Simulation summary

| Formula | Symmetry | System | Theory | Volume per atom [Å3/atom] | observed |
|---|---|---|---|---|---|
| ZrCl4 | P2/c, monoclinic | +1.5% biaxial strain in the (010) plane | PET-OMat-S+D3(BJ) (machine-learned potential) | 28.2 | unstrained ZrCl4 (P2/c): volume 27.82 Å³/atom (diffraction) |
| Pt4GeSi3 | Pm, monoclinic | +0.5% uniaxial strain along [010] | PET-MAD-S 1.6 (machine-learned potential) | 15.5 | - |
| TiSrN2 | P-6m2, hexagonal | - | r2SCAN | 15.8 | - |
| CoPd2Ni | Cm | - | PBEsol | 12.7 | - |
| AlGaN2 | P3m1, trigonal | -0.8% biaxial strain in the (0001) plane | r2SCAN | 10.8 | - |
| Ga3In2N5 | R3m, rhombohedral | +2% biaxial strain in the (0001) plane | PBEsol | 13.4 | - |
| Al2PAs | Pmn21, orthorhombic | - | r2SCAN+rVV10 | 21.5 | - |
| pyrite-type CdS2 | - | - | MACE-MPA-0+D3(BJ) (machine-learned potential) | 21.0 | - |
| Cd2HgZnTe4 | P3m1 | - | r2SCAN | 33.6 | - |
| Al2WMoN4 | P3m1, trigonal | -0.75% uniaxial strain along [0001] | SevenNet-0 (machine-learned potential) | 11.6 | - |
| SnSi4C5 | P3m1 | - | PET-MAD-S 1.6 (machine-learned potential) | 11.5 | - |
| β-BiI | - | - | PET-MAD-S 1.6+D3(BJ) (machine-learned potential) | 40.7 | volume 39.78 Å³/atom (diffraction) |